DFT results

Q: What does SCAN give for NaNbN2 (R-3m, #166)?
A: The average electron effective mass is 0.63 m0.

Task: estimate the mBJ result for ScAlN2 (P4/mmm) (+1.2% uniaxial strain along [110]).
Answer: average electron effective mass 0.38 m0

Task: estimate the DFT-LDA result for LiBiSe2 (R-3m, #166).
Answer: average electron effective mass 0.17 m0

Q: What does revPBE+D3(BJ) give for γ-Mg2SiO4 (uniaxially strained by +2.4% along [001])?
A: The average electron effective mass is 0.39 m0.

Task: estimate the DFT (PBE) result for ordered Sn0.5Si0.5O2 (Cmmm, #65).
Answer: average electron effective mass 0.27 m0

Q: What does DFT-LDA give for YGaN2 (P3m1, #156)?
A: The average electron effective mass is 0.16 m0.

Experiment gives unstrained CdTe (cubic, F-43m) an electron mass of 0.096 m_e.
Q: What does DFT (PBEsol) give for zinc-blende CdTe (F-43m, #216) (+2.4% biaxial strain in (001), no Poisson relaxation)?
A: The average electron effective mass is 0.05 m0.

Q: What does DFT-LDA give for rhombohedral NaN3?
A: The average electron effective mass is 1.36 m0.

Task: estimate the TASK result for CsAu (Pm-3m) (-1.2% biaxial strain in the (110) plane) (remark: doubtful).
Answer: average electron effective mass 0.27 m0

Q: What does WC give for In3GaN4 (R-3m) (remark: doubtful: the gap is so narrow that the bands may be inverted)?
A: The average electron effective mass is 0.08 m0.

Q: What does DFT-LDA give for ZnSiN2 (R-3m, #166) (-1.6% equibiaxial strain in (0001))?
A: The average electron effective mass is 0.45 m0.

Q: What does DFT (PBE) give for YScP2O8 (I-4m2, #119)?
A: The average electron effective mass is 3.43 m0.

Q: What does DFT (PBE) give for w-BN (P63mc, #186) (pressurized to 5 GPa)?
A: The average electron effective mass is 0.41 m0.

Task: estimate the DFT (PBEsol) result for HfSiC2 (P3m1, #156) (-1.6% equibiaxial strain in (0001)) (remark: doubtful).
Answer: average electron effective mass 0.37 m0

Measurements on unstrained PbSe (Fm-3m) find an electron mass of 0.3 m_e (density-of-states).
Q: What does r2SCAN meta-GGA give for rock-salt PbSe (Fm-3m) (+2.25% biaxial strain in the (001) plane, other dimensions held)?
A: The average electron effective mass is 0.16 m0.

Q: What does DFT-LDA give for rhombohedral CdSnO3?
A: The average electron effective mass is 0.18 m0.

Q: What does WC give for c-BAs (+2.4% biaxial strain in (111), no Poisson relaxation)?
A: The average electron effective mass is 0.31 m0.

In the lab, unstrained C (diamond, Fd-3m) shows an electron mass of 0.386 m_e (single crystal, conductivity, time-resolved cyclotron resonance).
Task: estimate the PBE+D2 result for cubic diamond (C) (uniaxially strained by -0.8% along [001]).
Answer: average electron effective mass 0.40 m0

Task: estimate the PBEsol+D3 result for InB3N4 (P-43m) (+1.5% biaxial strain in the (001) plane, other dimensions held).
Answer: average electron effective mass 0.89 m0

Q: What does DFT-LDA give for zinc-blende Si0.5Ge0.5 (pressurized to 1 GPa)?
A: The average electron effective mass is 0.26 m0.

Q: What does r2SCAN meta-GGA give for AgNCO (R3m, #160)?
A: The average electron effective mass is 0.65 m0.

Q: What does DFT (PBE) give for ordered Ge0.5Si0.5C (R3m, #160) (+2.4% equibiaxial strain in (0001))?
A: The average electron effective mass is 0.34 m0.

When CaO (phase not stated) is measured, the electron mass is 0.68 m_e (700 to 800 K, polaron, Hall mobility).
Q: What does r2SCAN meta-GGA give for rock-salt CaO?
A: The average electron effective mass is 0.57 m0.

In the lab, ZnS (P63mc) at ambient pressure shows an electron mass of 0.28 m_e (experimental value quoted from Madelung's 1992 compilation).
Q: What does DFT (PBE) give for wurtzite ZnS (P63mc, #186) (pressurized to 2.5 GPa)?
A: The average electron effective mass is 0.18 m0.

Q: What does DFT (PBE) give for Al3P2Sb (I-4m2, #119) (with the lattice vectors of Ga3P2Sb) (remark: doubtful)?
A: The average electron effective mass is 0.36 m0.

Q: What does LAK give for Na2O (Fm-3m) (-3% uniaxial strain along [001])?
A: The average electron effective mass is 0.37 m0.

Experimentally, unstrained SiC (6H, P63mc) has an electron mass of 0.61 m_e.
Task: estimate the DFT (PBE) result for moissanite-6H (SiC) (uniaxial strain ∥ [0001]: +3%, transverse dimensions constant).
Answer: average electron effective mass 0.67 m0

Q: What does DFT-LDA give for Al3PAs2 (P3m1) (-2% biaxial strain in the (10-10) plane)?
A: The average electron effective mass is 0.32 m0.

Q: What does optB88-vdW give for Al6P5N (P31m, #157)?
A: The average electron effective mass is 0.39 m0.

Task: estimate the DFT (PBE) result for tetragonal SrMoO4.
Answer: average electron effective mass 2.25 m0

As measured, ZnO (P63mc) at ambient pressure has an electron mass of 0.27 m_e (mean value).
Q: What does DFT (PBE) give for wurtzite ZnO (P63mc, #186) (pressurized to 8 GPa)?
A: The average electron effective mass is 0.15 m0.

Q: What does DFT-LDA give for cubic Na3Sb?
A: The average electron effective mass is 0.06 m0.